{"formula": "tungsten silicide W3Si4", "sg": "No. 139", "case": "+1.12% shear strain between [110] and [001]", "xc": "DFT-PBEsol", "remark": "without LO-TO splitting", "highest optical phonon frequency at Γ [1/cm]": 439}
{"formula": "indium sulfide InS", "sg": "No. 58", "case": "-0.5% biaxial strain in the (001) plane", "xc": "DFT-PBEsol", "remark": "without LO-TO splitting", "highest optical phonon frequency at Γ [1/cm]": 321, "experiment": "unstrained InS (Pnnm): highest zone-centre phonon 317.6 cm⁻¹ (single crystal, 300 K, Raman scattering)"}
{"formula": "intermetallic TiIrRhPt", "sg": "No. 47", "case": "+1.5% uniaxial strain along [100]", "xc": "DFT-PBEsol", "remark": "without LO-TO splitting", "highest optical phonon frequency at Γ [1/cm]": 223}
{"formula": "intermetallic ZnY2Sc", "sg": "No. 123", "xc": "DFT-HSE06", "remark": "without LO-TO splitting", "highest optical phonon frequency at Γ [1/cm]": 163}
{"formula": "Cl2PtS2", "sg": "No. 12", "case": "+1.6% uniaxial strain along [010]", "xc": "vdW-DF-cx", "remark": "without LO-TO splitting", "highest optical phonon frequency at Γ [1/cm]": 438}
{"formula": "calcium cadmium antimonide CaCd2Sb2", "sg": "No. 164", "xc": "PET-OMAD-S (machine-learned potential)", "remark": "without LO-TO splitting", "highest optical phonon frequency at Γ [1/cm]": 166}
{"formula": "AuAlSSe", "sg": "I212121", "xc": "DFT-PBEsol", "remark": "without LO-TO splitting", "highest optical phonon frequency at Γ [1/cm]": 411}
{"formula": "rubidium silver iodide Rb3AgI4", "sg": "No. 65", "xc": "DFT-r2SCAN", "remark": "without LO-TO splitting", "highest optical phonon frequency at Γ [1/cm]": 122}
{"formula": "As4GaIn4Sb", "sg": "No. 160", "xc": "DFT-PBEsol", "remark": "without LO-TO splitting", "highest optical phonon frequency at Γ [1/cm]": 245}
{"formula": "C5Mo2Si3", "sg": "No. 160", "case": "-1.5% uniaxial strain along [0001]", "xc": "SevenNet-l3i5 (machine-learned potential)", "remark": "without LO-TO splitting", "highest optical phonon frequency at Γ [1/cm]": 920}
{"formula": "yttrium scandium silver selenide Y2Sc3AgSe8", "sg": "No. 160", "xc": "DFT-HSE06", "remark": "without LO-TO splitting", "highest optical phonon frequency at Γ [1/cm]": 282}
{"formula": "intermetallic PtPd5", "sg": "No. 187", "xc": "EAM (force field)", "remark": "without LO-TO splitting", "highest optical phonon frequency at Γ [1/cm]": 200}
{"formula": "S3TeTi2", "sg": "No. 156", "xc": "r2SCAN+rVV10", "remark": "without LO-TO splitting", "highest optical phonon frequency at Γ [1/cm]": 382}
{"formula": "Sc3Cu2Zn", "sg": "P4/mmm", "case": "-0.5% uniaxial strain along [110]", "xc": "DFT-HSE06", "remark": "without LO-TO splitting", "highest optical phonon frequency at Γ [1/cm]": 235}
{"formula": "intermetallic TiCr3", "sg": "No. 71", "xc": "DFT-r2SCAN", "remark": "without LO-TO splitting", "highest optical phonon frequency at Γ [1/cm]": 355}
{"formula": "intermetallic Mg3Sc4Zr", "sg": "No. 123", "xc": "PET-OMat-S (machine-learned potential)", "remark": "without LO-TO splitting", "highest optical phonon frequency at Γ [1/cm]": 251}
{"formula": "CN2Nb3W", "sg": "No. 44", "xc": "DFT-PBEsol", "remark": "without LO-TO splitting", "highest optical phonon frequency at Γ [1/cm]": 683}
{"formula": "strontium magnesium arsenide SrMg2As2", "sg": "No. 139", "xc": "BEEF-vdW", "remark": "without LO-TO splitting", "highest optical phonon frequency at Γ [1/cm]": 306}
{"formula": "InGa2BN4", "sg": "R3m", "xc": "GFN1-xTB (tight binding)", "remark": "without LO-TO splitting", "highest optical phonon frequency at Γ [1/cm]": 981}
{"formula": "SSe3Zn4", "sg": "No. 156", "case": "at 3 GPa", "xc": "PET-OMat-S (machine-learned potential)", "remark": "without LO-TO splitting", "highest optical phonon frequency at Γ [1/cm]": 317}
{"formula": "Ba3OS2", "sg": "P-3m1", "case": "+0.8% uniaxial strain along [1-100]", "xc": "DFT-HSE06", "remark": "without LO-TO splitting", "highest optical phonon frequency at Γ [1/cm]": 302}
{"formula": "barium bismuth zirconium oxide BaBi2ZrO6", "sg": "No. 148", "xc": "DFT-r2SCAN", "remark": "without LO-TO splitting", "highest optical phonon frequency at Γ [1/cm]": 635}
{"formula": "cesium lithium zinc fluoride CsLiZnF6", "sg": "No. 149", "xc": "DFT-HSE06", "remark": "without LO-TO splitting", "highest optical phonon frequency at Γ [1/cm]": 470}
{"formula": "CN2Nb2Ti", "sg": "No. 156", "xc": "DFT-PBEsol", "remark": "without LO-TO splitting", "highest optical phonon frequency at Γ [1/cm]": 666}